monoclinic Ge5Si6C5 [Cm], at 8 gigapascals / GFN1-xTB (tight binding) / volume: 15 Å³/atom
orthorhombic NbBiTe4 [Imma], +1% isotropic strain within the (010) plane / r²SCAN / volume: 35 Å³/atom
orthorhombic NiPdPtFe [Pmmm], +2% isotropic strain within the (001) plane / PBE / volume: 14 Å³/atom
rhombohedral ScLuPCl [R3m] / PBEsol / volume: 20 Å³/atom
GaAl4P4As [R3m], at 2 GPa / r²SCAN / volume: 20 Å³/atom
rhombohedral MnO [R-3m] / CHGNet 0.3.0 (machine-learned potential) (remark: doubtful) / volume: 11 Å³/atom [expt.: MnO (Fm-3m): volume 10.98 Å³/atom (diffraction)]
tetragonal Hg4MgS5 [I-4] / r²SCAN / volume: 25 Å³/atom
monoclinic AuCoAs2S2 [P2_1] / PBE / volume: 17 Å³/atom
tetragonal TiHfSr3O7 [I4mm], -0.75% [001] uniaxial strain / PBEsol / volume: 14 Å³/atom
rock-salt ZnTe [Fm-3m] / LDA / volume: 23 Å³/atom [expt.: ZnTe (F-43m): volume 28.22 Å³/atom (diffraction)]
TiMoN2 [P-6], -0.8% biaxial strain in the (0001) plane / r²SCAN / volume: 10 Å³/atom
cubic KF [Fm-3m], at 5 gigapascals / r²SCAN / volume: 17 Å³/atom [expt.: KF (Fm-3m) at ambient pressure: volume 19.11 Å³/atom (diffraction)]